| formula | symmetry | case | experiment | functional | remark | calculated energy gap [eV] |
|---|---|---|---|---|---|---|
| Sc4Ga3BN8 | Pm | at 3 GPa | - | HSE06 | - | 2.97 |
| TiTaMoAl<sub>9</sub> | Fmm2, #42 | - | - | r2SCAN | - | 0.00 |
| CoCu | P-6m2 | - | - | PBEsol | - | 0.00 |
| ordered Si<sub>0.625</sub>Ge<sub>0.375</sub> | P-43m, #215 | - | - | GW (G0W0@PBEsol) | - | 0.88 |
| ordered Si<sub>2.5</sub>Ge<sub>0.5</sub>N<sub>4</sub> | Pm, #6 | ε<sub>biax</sub> = +2% in the (001) plane | - | PBE0@PBE | - | 5.82 |
| YNbO<sub>4</sub> | Cmmm, #65 | under 4.5 GPa | YNbO4 (monoclinic fergusonite, C2/c) at ambient pressure: band gap = 4.56 eV (powder, 300 K, diffuse reflectance) | GW (G0W0@PBE) | - | 3.66 |
| Co<sub>3</sub>NiSi<sub>8</sub> | R-3m, #166 | ε<sub>biax</sub> = -3% in the (0001) plane | - | PBEsol | - | 0.00 |
| c-BAs | - | - | band gap = 1.82 eV (cubic (zinc blende), single crystal, 300 K, UV-visible absorption) | GW (G0W0@PBE) | - | 1.77 |
| MgCdSe2 | P63mc | on the lattice of MgZnSe2 | - | HSE06@PBE | - | 2.42 |
| Ti<sub>2</sub>CN | R-3m, #166 | under uniaxial strain of +4.5% in the [1-100] direction, other dimensions fixed | - | PBEsol | - | 0.00 |
| Ga<sub>4</sub>AlBN<sub>6</sub> | P3m1, #156 | - | - | HSE06@PBE | - | 3.79 |
| cubic Ba<sub>2</sub>YTaO<sub>6</sub> | - | - | band gap = 4.6 eV (powder, diffuse reflectance) | HSE06@PBE | - | 5.23 |
| HfSSe | - | 2D sheet, +1.6% in-plane biaxial strain | - | HSE06@PBE | - | 1.81 |
| PbZnI<sub>4</sub> | P3m1, #156 | (0001)-plane biaxial strain: +2.4%, cell clamped out of plane | - | HSE06@PBE | - | 2.12 |
| MnMo<sub>3</sub>P<sub>4</sub> | P-6m2, #187 | - | - | PBE | - | 0.00 |
| ZnNiBi<sub>2</sub> | P-3m1, #164 | - | - | vdW-DF-C09 | - | 0.00 |
| Ge<sub>6</sub>SiC<sub>3</sub> | R3m, #160 | - | - | LAK | - | 0.00 |
| epsilon-Bi<sub>2</sub>O<sub>3</sub> | - | ε<sub>biax</sub> = +1% in the (100) plane | unstrained Bi2O3 (α, monoclinic, P21/c): band gap = 2.8 eV | PBEsol | - | 2.27 |
| ordered Cd<sub>0.5</sub>Zn<sub>0.5</sub>S<sub>0.5</sub>Se<sub>0.5</sub> | Pmc2<sub>1</sub>, #26 | -1.2% axial strain in the [010] direction | Cd0.5Zn0.5S0.5Se0.5 (wurtzite, P63mc): band gap = 2.45 eV (film, 300 K, optical transmission) | PBE0@PBE | - | 2.79 |
| rock-salt CsBr | - | - | CsBr (Pm-3m): band gap = 7.3 eV | GW (G0W0@PBE) | - | 6.71 |
| Mo2SSe3 | P-6m2 | - | - | HSE06@PBE | - | 0.83 |
| Cd<sub>2</sub>PI | R3m, #160 | ε<sub>biax</sub> = -1.5% in the (0001) plane | - | PBE+D3(BJ) | doubtful: the gap is so narrow that the bands may be crossed or inverted | 0.09 |
| HfSiC2 | P63mc | +1.6% biaxial strain in the (0001) plane | - | PBEsol | - | 1.06 |
| Hf<sub>3</sub>SSe<sub>3</sub>Te<sub>2</sub> | - | 2D sheet | - | LDA | doubtful: the gap is so narrow that the bands may be crossed or inverted | 0.06 |